Calculated properties

Q: What does r2SCAN+U give for Li$_{2}$NiMn$_{2}$O$_{5}$ (Immm)?
A: The net spin moment is 0.00 μB per atom.

Q: What does r2SCAN+rVV10 give for Zn(ClO$_{4}$)$_{2}$ (R$\bar{3}$)?
A: The mass density is 3.17 g cm⁻³, the decomposition energy ΔE$_{d}$ (compound minus competing phases) is 158 meV/atom and the cohesive energy per atom is 2.74 eV per atom.

Q: What does DFT-r2SCAN give for K$_{2}$TlCl$_{3}$ (Immm)?
A: The ε$_{∞}$ (r2SCAN) is 2.86.

Task: estimate the r2SCAN+rVV10 result for thallium indium diselenide (P6$_{3}$/mmc).
Answer: E$_{f}$ -0.65 eV per atom

Task: estimate the a fit to the RPA's screening (on r2SCAN's bands) result for SrSnSe$_{2}$ (Pmm2).
Answer: inverse screening length 1.15 Å⁻¹

Task: estimate the DFT-HSE06 result for K3SI (Pm-3m).
Answer: theoretical band gap E$_{g}$ 2.68 eV

Q: What does DFT-r2SCAN give for Cr$_{3}$W$_{2}$O$_{15}$ (C2)?
A: The volume per atom is 12.8 Å^3/atom.

Task: estimate the DFT-PBE result for TiMnRh$_{2}$ (Fm$\bar{3}$m).
Answer: mass density 8.83 g cm⁻³, decomposition energy ΔE$_{d}$ (compound minus competing phases) 8 meV/atom, cohesive energy per atom 5.71 eV per atom and D(E$_{F}$) 0.31 per eV per atom

Task: estimate the r2SCAN+U result for Sr2CoFeO6 (I4/mmm).
Answer: highest magnetic moment on any atom 3.29 μB, magnetisation μ$_{0M}$ 0.72 T, unsigned degree of spin polarisation at E$_{F}$ 65 % and energy advantage of parallel spin alignment over the best alternative arrangement 73.2 meV per magnetic atom
Experimentally, SrFe0.5Co0.5O3 (alloy, Pm-3m) has a saturation moment per atom of 0.604 μB.

Q: What does DFT-r2SCAN give for NaCoCr$_{2}$O$_{8}$ (C2/m)?
A: The E$_{f}$ is -1.76 eV per atom.

Q: What does DFT-PBE give for Tl$_{10}$SeI$_{8}$ (P31m)?
A: The mass density is 6.16 g cm⁻³, the decomposition energy ΔE$_{d}$ (compound minus competing phases) is 41 meV/atom and the cohesive energy per atom is 2.34 eV per atom.

Q: What does r2SCAN+rVV10 give for CsInSn2S6 (P-31m)?
A: The energy released on O$_{2}$ uptake is 4.27 eV per molecule and the first-step gravimetric O$_{2}$ capacity is 12.6 %.